[r²SCAN] In6PAs5 (space group P3m1), (0001) biaxial strain, ε∥ = +2.4%, ε⊥ = 0: mean nearest-neighbor separation = 2.654 Å, shortest P nearest-neighbour distance = 2.585 Å, largest P–ligand distance in the first coordination shell = 2.655 Å
[PBE] IrSbS (space group Pmn21): atomic volume = 19.9 Å3/atom [measured: IrSbS (Pca21): volume 18.23 Å³/atom (diffraction)]
[r²SCAN] GeSi2C2Sn (space group Imm2), under 9 GPa pressure: atomic volume = 14.2 Å3/atom
[PBEsol] InAlN2 (space group I-42d), +3.6% (001) biaxial strain: atomic volume = 13.0 Å3/atom